| compound | symmetry | case | expt. | method | remark | result |
|---|---|---|---|---|---|---|
| BiGeS<sub>4</sub>Sb | I-4m2 | - | - | vdW-DF-cx | - | mean atomic volume 24 Å³ per atom |
| Si3GeSn2 | Imm2 | +1.5% biaxial strain in the (001) plane | - | PET-OMAD-S (machine-learned potential) | - | mean atomic volume 25 Å³ per atom |
| GeSi3 | Cm | -2% uniaxial strain along [001] | - | GGA-PBE | - | electron effective mass m* 0.26 m_0 |
| TiSiO4 | P-3m1 | - | - | MACE-MPA-0 (machine-learned potential) | without LO-TO splitting | highest optical phonon frequency at Γ 1086 cm^-1 |
| ordered In<sub>0.5</sub>Ga<sub>0.5</sub>P | P3m1 | -1.5% biaxial strain in the (0001) plane | - | GFN1-xTB (tight binding) | - | mean atomic volume 24 Å³ per atom |
| L12 PtNi3 | Pm-3m | at 8 GPa | - | r²SCAN | doubtful | Fermi-surface average of v<sub>F</sub> 2.679 10⁵ m/s |
| ordered MgS<sub>0.5</sub>Te<sub>0.5</sub> | P3m1 | +1% biaxial strain in the (0001) plane | - | HSEsol | - | calculated E<sub>g</sub> (direct) 2.427 eV |
| cubic SrTiO3 | Pm-3m | +2% uniaxial strain along [001] | SrTiO3 (Pm-3m): electron mass 1.8 mₑ (roughly, a density-of-states mass, at light doping, below 9 K, from the electronic specific heat, on Nb-doped single crystals) | r²SCAN | - | electron effective mass m* 0.61 m_0 |
| yttrium tantalate (YTaO<sub>4</sub>) | P-4m2 | at 1.5 GPa | YTaO4 (phase not stated) at ambient pressure: optical gap 5.0 eV (luminescence excitation spectrum) | GW (G0W0 from PBE) | - | calculated band gap 3.8 eV |
| vacancy-ordered double perovskite rubidium hexachlorostannate | - | - | formation enthalpy -1529 kJ/mol (powder, 298 K, solution calorimetry) | PBE+D3 | - | E<sub>form</sub> -1.7 eV/atom |
| ZB indium arsenide | - | -1.5% uniaxial strain along [111] | - | GGA-PBE | - | E<sub>strain</sub> 1.602 meV per atom; applied uniaxial stress (σ > 0 for tension) -1.172 GPa |
| HfZrO4 | I-4m2 | - | - | MACE-MPA-0 (machine-learned potential) | - | E<sub>form</sub> -3.6 eV/atom |
| AuH<sub>3</sub>Sr | Pm-3m | - | - | GGA-PBEsol | - | mass density 7.990 g cm⁻³; mean distance to the closest neighbouring atom 2.117 angstrom; lattice constant a 3.910 angstrom; Au-site bond length averaged over the 6 nearest neighbours 1.955 angstrom |
| HfN<sub>3</sub>NbTi | Imm2 | - | - | GGA-PBEsol | - | mean atomic volume 10 Å³ per atom |
| Fe<sub>4</sub>Gd<sub>3</sub>O<sub>12</sub>Y | Pm | - | - | PBE+U | - | highest spin moment of any atom 6.840 μB |
| Mn<sub>2</sub>O<sub>8</sub>Rb<sub>3</sub>V | P-3m1 | - | - | PBE+U | - | highest spin moment of any atom 2.990 μB |
| Bi3AlO6 | Cm | - | - | SCAN | - | electron effective mass m* 0.79 m_0 |
| ordered W<sub>0.5</sub>Mo<sub>0.5</sub> | Ama2 | +3.6% biaxial strain in the (010) plane, other dimensions held | - | optB88-vdW | - | density of states N(E) averaged over approximately E<sub>F</sub> ± 0.2 eV 0.520 states/eV per atom |
| In<sub>3</sub>Pt<sub>2</sub> | P-3m1 | - | - | GGA-PBE | - | ρ<sub>0λ</sub> along c 27.08 10⁻¹⁶ Ω m² |
| MgOs<sub>2</sub>ScY<sub>4</sub> | R-3m | at 4.5 GPa | - | GGA-PBE | - | lattice constant a 4.935 angstrom; lattice parameter c 24.31 angstrom; mass density 7.825 g cm⁻³; mean distance to the closest neighbouring atom 3.001 angstrom; min. Os–1NN distance 2.988 angstrom; maximum first-shell Os–neighbour separation r<sub>max</sub> 3.537 angstrom |
| vanadium aluminum carbide MAX phase | - | +2% biaxial strain in the (0001) plane | - | r²SCAN | - | strain along the (0001) plane normal -1.271 % |
| Ba2TiVO6 | P4/mmm | +1% uniaxial strain along [001] | - | GGA-PBEsol | - | mean atomic volume 12 Å³ per atom |
| CrTiZrN3 | Imm2 | -0.5% biaxial strain in the (001) plane | - | GGA-PBE | - | mean atomic volume 10 Å³ per atom |
| HfSnSe2Te2 | - | sheet | - | GGA-PBE | - | work function φ 5.5 eV |
| vanadium oxytrifluoride (VOF<sub>3</sub>) | P4<sub>1</sub> | - | - | SCAN | - | calculated E<sub>g</sub> (direct) 3.386 eV |
| AlN<sub>3</sub>Sc<sub>2</sub> | R3 | - | - | r²SCAN | - | hole effective mass m<sub>h</sub>* harmonically averaged over directions 0.539 m_0; Voigt–Reuss–Hill shear modulus 65.29 GPa; E<sub>VRH</sub> 171.7 GPa; elastic constant C<sub>11</sub> 265.5 GPa; elastic constant C<sub>12</sub> 171.8 GPa |
| BiMn<sub>2</sub>Sb | Amm2 | - | - | GGA-PBE | - | highest spin moment of any atom 3.300 μB |
| GeNi<sub>3</sub>PtSi<sub>3</sub> | Pm | - | - | r²SCAN | - | density of states N(E) averaged over approximately E<sub>F</sub> ± 0.2 eV 0.307 states/eV per atom |
| Ca<sub>3</sub>NiO<sub>6</sub>Sc | R-3c | - | - | PBE+U | - | net magnetic moment μ 0.1 μB per atom |
| Sr2HfTiO6 | P4/mmm | -1.5% biaxial strain in the (100) plane | - | GGA-PBEsol | - | lattice parameter c 3.958 angstrom; mass density 6.594 g cm⁻³; mean distance to the closest neighbouring atom 2.118 angstrom; min. Hf–1NN distance 1.979 angstrom; maximum first-shell Hf–neighbour separation r<sub>max</sub> 2.042 angstrom; strain along the (100) plane normal 1.027 % |
| LuZn3PAs2 | P-6m2 | - | - | LDA | - | mean atomic volume 24 Å³ per atom |
| PtSiTi | F-43m | - | - | GGA-PBEsol | - | E<sub>form</sub> -1.0 eV/atom |